- Sr<sub>2</sub>TiZrO<sub>6</sub> [No. 124]: B3LYP theoretical band gap 4.35 eV
- 1T-TiSe<sub>2</sub> [No. 164], 2D sheet, number of layers: 1: LDA (VWN) theoretical band gap 0.00 eV; vs measured: TiSe2 (normal phase, 2 trilayers, P-3m1): band gap 0.05 eV (few layers, film, 2 layers, 300 K, ARPES lineshape fitting)
- Sb<sub>2</sub>S<sub>3</sub> [No. 166], 2D sheet, number of layers: 3: GGA-PBE theoretical band gap 0.38 eV; vs measured: bulk Sb2S3 (orthorhombic stibnite, Pnma): band gap 1.7 eV (single crystal, optical absorption)
- BaAg<sub>2</sub>S<sub>2</sub> [No. 164], (11-20) surface, slab thickness = 8.6 Å: r2SCAN+D4 theoretical band gap 1.52 eV